{"compound": "cubic CoOs3Al4", "space_group": "Im-3m", "method": "DFT-PBEsol", "heat of formation [eV per atom]": -0.42}
{"compound": "tetragonal Hf2ZrC3", "space_group": "I4/mmm", "method": "DFT (LDA)", "heat of formation [eV per atom]": -0.99}
{"compound": "hexagonal ordered Ta0.5Nb0.5Si", "space_group": "P-6m2", "method": "DFT (r2SCAN)", "heat of formation [eV per atom]": 0.14}
{"compound": "FeB-type titanium monosilicide", "observed": "formation enthalpy -39.2 kcal/mol (orthorhombic)", "method": "DFT-PBEsol", "heat of formation [eV per atom]": -0.85}
{"compound": "orthorhombic AgMo", "space_group": "Cmme", "method": "revPBE", "remark": "doubtful: it includes the strain energy of another functional's geometry", "heat of formation [eV per atom]": 0.27}
{"compound": "hexagonal Hf3MoN4", "space_group": "P-6m2", "method": "DFT-PBEsol", "heat of formation [eV per atom]": -1.39}
{"compound": "hexagonal RuSi (ruthenium monosilicide)", "space_group": "P63/mmc", "observed": "RuSi (phase not stated): formation enthalpy -84.5 kJ/mol (298 K)", "method": "DFT-PBEsol", "heat of formation [eV per atom]": -0.43}
{"compound": "trigonal WMoCSi", "space_group": "P3m1", "method": "DFT-PBEsol", "heat of formation [eV per atom]": -0.12}
{"compound": "tetragonal RhPtRuAl3", "space_group": "P4mm", "method": "PW91", "remark": "doubtful: it includes the strain energy of another functional's geometry", "heat of formation [eV per atom]": -0.94}
{"compound": "B2 RuTi", "space_group": "Pm-3m", "observed": "formation enthalpy -154 kJ/mol (calorimetry)", "method": "PET-OMat-S (machine-learned potential)", "heat of formation [eV per atom]": -0.75}
{"compound": "hexagonal ordered Zr0.5Hf0.5C", "space_group": "P-6m2", "method": "DFT-PBEsol", "heat of formation [eV per atom]": -0.81}
{"compound": "cubic WRe", "space_group": "Pm-3m", "method": "revPBE", "heat of formation [eV per atom]": 0.08}
{"compound": "WC-type molybdenum phosphide", "method": "SevenNet-0 (machine-learned potential)", "heat of formation [eV per atom]": -0.64}
{"compound": "cubic AgCuIn", "space_group": "F-43m", "method": "DFT (r2SCAN)", "heat of formation [eV per atom]": 0.09}
{"compound": "cubic ordered K0.25Li0.75Br", "space_group": "Pm-3m", "method": "DFT (r2SCAN)", "heat of formation [eV per atom]": -1.77}
{"compound": "tetragonal Ti4CN3", "space_group": "P4/mmm", "method": "DFT (r2SCAN)", "heat of formation [eV per atom]": -1.74}
{"compound": "trigonal GaAl2As3", "space_group": "P3m1", "method": "PET-OMAD-S (machine-learned potential)", "heat of formation [eV per atom]": -0.39}
{"compound": "tetragonal VNb2CN2", "space_group": "I4/mmm", "method": "r²SCAN+D3(BJ)+SOC", "heat of formation [eV per atom]": -1.01}
{"compound": "rhombohedral Ti3Mo3Al2", "space_group": "R32", "method": "DFT-PBEsol", "heat of formation [eV per atom]": -0.27}
{"compound": "hexagonal NbMoRuC", "space_group": "P-6m2", "method": "DFT (r2SCAN)", "heat of formation [eV per atom]": -0.20}
{"compound": "NaTl-type LiGa", "observed": "formation enthalpy -69 kJ/mol (by direct reaction calorimetry)", "method": "DFT-PBEsol", "heat of formation [eV per atom]": -0.34}
{"compound": "trigonal SrSi2 (strontium disilicide)", "space_group": "P-3m1", "observed": "SrSi2 (I41/amd): formation enthalpy -120.9 kJ/mol (298 K, Knudsen effusion mass spectrometry and weight loss)", "method": "DFT-PBE", "heat of formation [eV per atom]": -0.36}
{"compound": "tetragonal TaMo2", "space_group": "I4/mmm", "method": "DFT-PBE", "heat of formation [eV per atom]": -0.17}
{"compound": "WMoC", "space_group": "P3m1", "method": "revPBE", "heat of formation [eV per atom]": -0.06}
{"compound": "CuAl2-type CuIn2", "space_group": "I4/mcm", "method": "MACE-MPA-0 (machine-learned potential)", "heat of formation [eV per atom]": 0.00}
{"compound": "tetragonal IrCuAl4", "space_group": "I422", "method": "DFT-PBE", "remark": "doubtful: it includes the strain energy of another functional's geometry", "heat of formation [eV per atom]": -0.41}
{"compound": "orthorhombic TaMo3", "space_group": "Cmmm", "method": "DFT (LDA)", "heat of formation [eV per atom]": -0.08}
{"compound": "cubic Al3BN4", "space_group": "P-43m", "method": "PET-OMAD-S (machine-learned potential)", "heat of formation [eV per atom]": -1.24}
{"compound": "trigonal AuCu2In", "space_group": "P3m1", "method": "DFT (r2SCAN)", "heat of formation [eV per atom]": 0.14}
{"compound": "zircon-type lutetium phosphate", "observed": "formation enthalpy -1956 kJ/mol (powder, 298.15 K, oxide-melt solution calorimetry)", "method": "DFT (LDA)", "heat of formation [eV per atom]": -3.32}
{"compound": "NiCl", "space_group": "Fm-3m", "method": "DFT (r2SCAN)", "heat of formation [eV per atom]": -0.18}
{"compound": "tetragonal RuIrCuAg", "space_group": "P4mm", "method": "PET-OMat-S (machine-learned potential)", "heat of formation [eV per atom]": 0.16}